First-principles data

Formula, Symmetry, System, Functional, Result, experiment
Y2Te2Se, P-3m1, (0001) surface, r2SCAN+rVV10, surface energy 0.12 J/m2, -
Lu2MgTe4, Fd-3m, temperature: 300, "Boltzmann equation in PET-MAD, on a structure that the potential relaxed and DFT didn't", "relative coherence contribution to the lattice thermal conductivity at 300 K (BTE, machine-learned potential) 3.42 %; MLIP-BTE ratio of four-phonon to total scattering for heat-conducting modes at T = 300 K 9.1 %; thermal-conductivity-weighted median phonon mean free path at 300 K from the BTE with a machine-learning interatomic potential 114.7 nm; a-axis lattice thermal conductivity at 300 K (BTE, machine-learned potential) 3.66 W m-1 K-1; b-axis lattice thermal conductivity at 300 K (machine-learned interatomic potential, phonon BTE) 3.66 W m-1 K-1; c-axis lattice thermal conductivity at 300 K from the Boltzmann transport equation with a machine-learned potential 3.66 W m-1 K-1", -
cadmium orthosilicate (Cd2SiO4), Pnma, temperature: 300, HSE06, "lattice contribution to the thermal conductivity at 300 K, maximum over all directions (Boltzmann transport, HSE06) 4.45 W m-1 K-1; direction-averaged LTC in the isotopically pure limit at 300 K (phonon BTE at the HSE06 level) 3.76 W m-1 K-1; proportion of heat-carrying phonon scattering due to 4-phonon interactions at 300 K (Peierls-Boltzmann equation, HSE06 hybrid functional) 15.8 %; phonon mean free path at which the normalized cumulative κL reaches 0.5 (BTE with HSE06, T = 300 K) 66.9 nm; κ_lat (a axis, 300 K, HSE06 BTE) 3.37 W m-1 K-1; HSE06 phonon thermal conductivity in the b direction at 300 K from Boltzmann transport theory 4.45 W m-1 K-1", -
Ti5Te4, I4/m, -, r²SCAN, average volume per atom 23.2 Å3/atom, volume = 21.65 Å³/atom (diffraction)